Calculated properties

Q: What does LDA give for TaTi2CN2 (space group P3m1)?
A: The total magnetic moment per atom is 0.0 μB/atom.

Task: estimate the revTPSS result for In₃Ga₃WO₁₂ (space group R3, rhombohedral).
Answer: theoretical energy band gap 2.1 eV

Task: estimate the SevenNet-0 (machine-learned potential) result for ordered Ta₀.₅Nb₀.₅V₂ (space group F4̄3m, cubic).
Answer: E_form -0.1 eV per atom

Task: estimate the PET-OMat-S (machine-learned potential) result for anatase TiO2 (space group I41/amd) (-0.75% uniaxial strain along [001]).
Answer: cell volume per atom 12 Å^3/atom
In the lab, unstrained TiO2 (I41/amd) shows a volume of 12.01 Å³/atom (diffraction).

Q: What does PBE give for W₃O₈ (space group Cmmm, orthorhombic) (-0.75% (001) biaxial strain)?
A: The cell volume per atom is 12 Å^3/atom.

Task: estimate the PBEsol result for WCu (space group P4/mmm) (-3% biaxial strain in the (001) plane, other dimensions held) (remark: without LO-TO splitting).
Answer: highest-frequency Γ mode without LO–TO splitting 275 cm⁻¹

Task: estimate the PBEsol result for HfWO4 (space group Pc) (+3% uniaxial strain along [001], other dimensions held).
Answer: average DOS within approximately ±0.4 eV of the Fermi level 0.364 states/eV per atom

Task: estimate the PW91 result for ordered Sc₀.₅Al₀.₅N (space group R3̄m, rhombohedral) (+2% (112̄0) biaxial strain).
Answer: electron effective mass 0.40 m₀